Q: What does GGA-PBEsol give for Ga3B3N5As (P3m1) (-2.4% isotropic strain within the (0001) plane) (remark: doubtful)?
A: The average DOS within approximately ±0.4 eV of the Fermi level is 0.113 states/eV per atom.

Task: estimate the vdW-DF-cx result for GaVCSn (P3m1).
Answer: total magnetic moment per atom 0.1 μ_B/atom

Task: estimate the GGA-PBE result for CsGaBrF2 (Imm2).
Answer: V/N 30 Å^3/atom

Q: What does PET-OMAD-S (machine-learned potential) give for WNbCSi (R3m) (remark: without LO-TO splitting)?
A: The highest optical phonon frequency at Γ is 652 cm-1.

Task: estimate the PET-OMat-S (machine-learned potential) result for TiMoN2 (P3m1).
Answer: formation energy per atom -1.0 eV per atom

Task: estimate the GGA-PBEsol result for Zr4CSb4 (I4/mmm).
Answer: ρ_calc 5.335 g/cm3, mean nearest-neighbour distance 2.635 angstrom, unit cell dimension a 4.555 angstrom, c-axis lattice parameter 25.92 angstrom and average distance from the Sb site to the atoms in its nearest-neighbour shell 3.002 angstrom

Experiment gives unstrained BiSeBr (Pnma) a band gap of 1.5 eV (experimental value quoted from Springer Materials).
Task: estimate the DFT-LDA result for BiSeBr (Pnma) (+0.8% uniaxial strain parallel to [100]).
Answer: calculated energy gap 1.4 eV

Task: estimate the HSE06@PBE result for Ca2MgH4Sb2O10 (P-1) (using the Ca2MgH4P2O10 cell parameters).
Answer: calculated Eg^dir 4.540 eV

Task: estimate the MACE-MPA-0 (machine-learned potential) result for BaHfGe (P4/nmm).
Answer: formation energy per atom -0.4 eV per atom

Task: estimate the GGA-PBE result for BaCaZr2O6 (Amm2) (on the lattice of BaCaTi2O6).
Answer: calculated energy gap 3.6 eV

Q: What does r²SCAN give for Sn4Se5S3 (Cm) (+1% isotropic strain within the (010) plane)?
A: The E_strain is 1.212 meV/atom and the mean biaxial stress (tension positive) is 0.820 GPa.

Q: What does Stillinger-Weber (force field) give for a sheet of W3S4Se2 (uniaxial strain of +3% parallel to the shortest primitive vector)?
A: The E_strain is 9.599 meV/atom and the uniaxial stress (tension positive) is 3.432 N/m.